Computed values

HfNiSi2 (P4/nmm) was studied in PET-OMat-S (machine-learned potential), where its volume equals 14.9 A^3/atom.

Within MACE-MPA-0 (machine-learned potential), CaSc2HfO6 (R-3) is found to have a volume of 14.4 A^3/atom.

RhNiZn2 (P4/mmm) was studied in PET-OMat-S (machine-learned potential), where its volume equals 13.0 A^3/atom.

Within SevenNet-0 (machine-learned potential), CaTiTeO6 (P312) is found to have a volume of 13.3 A^3/atom.

Within r2SCAN, Pb2AlNbO6 (Pmm2) is found to have a volume of 12.3 A^3/atom.

Cs2TlCl5 (I4mm) was studied in PBEsol, where its volume equals 35.8 A^3/atom. In experiments on Cs2TlCl5 (Pnma), the volume is 32.49 Å³/atom (diffraction).

Pd3Se2 (R32) (at 10 GPa) was studied in HSEsol, where its volume equals 16.8 A^3/atom.

Within LDA, Al2BP3 (Imm2) is found to have a volume of 17.0 A^3/atom.